Simulation summary

In the lab, unstrained Ca3PbO (Pm-3m) shows a volume of 22.77 Å³/atom (diffraction). Within AM05, cubic antiperovskite Ca₃PbO (uniaxial strain ∥ [110]: +1%) is found to have a cell volume per atom of 22.6 A^3/atom.

ordered Ti₀.₅Zr₀.₅O₂ (#65) (at p = 5 GPa) was studied in DFT (PBEsol), where its cell volume per atom equals 11.3 A^3/atom.

Within rev-vdW-DF2, HfSnTe₄ (#156) is found to have a cell volume per atom of 31.8 A^3/atom.

Within DFT (PBE), GeSi₂O₆ (#21) (at p = 6 GPa) is found to have a cell volume per atom of 14.4 A^3/atom.

TiPtSiP (#129) was studied in DFT (PBEsol), where its cell volume per atom equals 14.6 A^3/atom.

Within r²SCAN+D4, CdHg4Te5 (I-4m2) is found to have a cell volume per atom of 35.1 A^3/atom.

Within PBE+D3(BJ), ordered In₀.₅Ga₀.₅Se₀.₅Te₀.₅ (#160) ((0001)-plane biaxial strain: -1%) is found to have a cell volume per atom of 29.3 A^3/atom.

Within AM05, GeSiCSn (#8) (at p = 5 GPa) is found to have a cell volume per atom of 16.9 A^3/atom.